Computed values

InAl3P3As in Pmm2, +1.5% biaxial strain in the (001) plane, other dimensions held / DFT (r2SCAN) / calculated direct gap Eg,dir: 1.891 eV
LiHg2BSe4 in I-4, +3% (001) biaxial strain, out-of-plane dimension fixed / hybrid DFT (HSE06) / calculated direct gap Eg,dir: 1.380 eV / total energy per atom referenced to zero strain: 14.00 meV per atom / mean in-plane stress (negative in compression): 3.040 GPa
InCu3S2 in C2/m / r²SCAN+rVV10 / calculated direct gap Eg,dir: 0.690 eV
KTe in Pbam / hybrid DFT (HSE06) / calculated direct gap Eg,dir: 1.579 eV
BeZn3S2Se2 in Cmm2, -1% biaxial strain in the (001) plane / DFT (r2SCAN) / calculated direct gap Eg,dir: 2.718 eV
HfTi2S6 in P-31m, (0001)-plane biaxial strain: -0.5% / DFT (LDA) (remark: doubtful: the gap is so narrow that the bands may be crossed or inverted) / calculated direct gap Eg,dir: 0.634 eV
InGaN2 in P3m1, -2% [0001] uniaxial strain / hybrid DFT (HSE06) / calculated direct gap Eg,dir: 1.593 eV / total energy per atom referenced to zero strain: 4.707 meV per atom / uniaxial stress (+ tensile, − compressive): -5.556 GPa; vs measured: In0.5Ga0.5N (alloy, wurtzite, P63mc): band gap 1.75 eV (film, 295 K, optical absorption)
SnSi2Ge3 in Imm2 / r²SCAN+rVV10 / calculated direct gap Eg,dir: 0.764 eV
4H-carborundum in P63mc, at 2.5 GPa / mTASK / calculated direct gap Eg,dir: 4.269 eV; vs measured: SiC (cubic, F-43m) at ambient pressure: smallest direct gap 6.0 eV (300 K)
Sc2InAlN4 in R-3m, (0001)-plane biaxial strain: +1.5% / DD-r²SCANH / calculated direct gap Eg,dir: 3.485 eV
Cd4HgSe5 in R3m / PBEsol0+SOC / calculated direct gap Eg,dir: 1.384 eV
h-boron nitride in P63/mmc, (0001)-plane biaxial strain: +2.4% / hybrid DFT (HSE06) / calculated direct gap Eg,dir: 5.786 eV; vs measured: BN (hexagonal (h-BN), P63/mmc): smallest direct gap 6.45 eV (film, doped, 300 K, photocurrent excitation spectroscopy)
wurtzite boron monophosphide, +1% [11-20] uniaxial strain / r²SCANh / calculated direct gap Eg,dir: 3.380 eV; vs measured: BP (F-43m): smallest direct gap 4.25 eV (film, photo- and electroreflectance)
Pb2Ge2PAs3 in C2 / DFT (r2SCAN) (remark: doubtful: the gap is so narrow that the bands may be crossed or inverted) / calculated direct gap Eg,dir: 0.143 eV
InGa3P4 in Pm, at 1.5 GPa / hybrid DFT (HSE06) / calculated direct gap Eg,dir: 1.895 eV
LiAl2TaO6 in Pnnm / DD-r²SCANH / calculated direct gap Eg,dir: 6.859 eV
MgCd3HgSe5 in R3m / r²SCAN0 / calculated direct gap Eg,dir: 1.948 eV
LiHfPdAl in F-43m / DFT (r2SCAN) / calculated direct gap Eg,dir: 1.556 eV
SrCa5S6 in C2/m / hybrid DFT (HSE06) / calculated direct gap Eg,dir: 4.052 eV / hole effective mass (harmonic mean over directions): 0.502 m0
AuZn2AlTe4 in I-42m / DD-PBE0 / calculated direct gap Eg,dir: 1.406 eV
Sr2AuAs in Fm-3m / PBEsol+D3 / calculated direct gap Eg,dir: 0.759 eV
TiSSe in Pnma, fixed ZrSSe cell / evGW@r²SCAN / calculated direct gap Eg,dir: 1.593 eV
zinc germanium dinitride in R-3m / DD-r²SCANH / calculated direct gap Eg,dir: 2.379 eV; vs measured: ZnGeN2 (orthorhombic, Pna21): band gap 3.3 eV (direct)
KLuO2 in P63/mmc, +4.5% shear deformation between [1-100] and [11-20] / hybrid DFT (HSE06) / calculated direct gap Eg,dir: 5.256 eV / total energy per atom referenced to zero strain: 7.682 meV per atom / shear stress: 3.553 GPa